Calculations on Fe₂Ni₉Ge (space group P4/mmm, tetragonal) with r2SCAN+rVV10 yield a total magnetic moment per atom of 0.96 μB/atom.

Calculations on LaErLi₂Si₂ (space group P3̄m1, trigonal) with HSE06 hybrid DFT yield a total magnetic moment per atom of 0.51 μB/atom.

Calculations on BaFeSbO₆ (space group P312, trigonal) with PBEsol+SOC yield a total magnetic moment per atom of 0.33 μB/atom.

Calculations on L10 NiPt (space group P4/mmm) (-1.2% biaxial strain in the (100) plane) with DFT (PBEsol) yield a total magnetic moment per atom of 0.46 μB/atom. Experimentally, unstrained Ni0.5Pt0.5 (alloy, Fm-3m) has a saturation moment per atom of 0.22 μB (average moment per atom).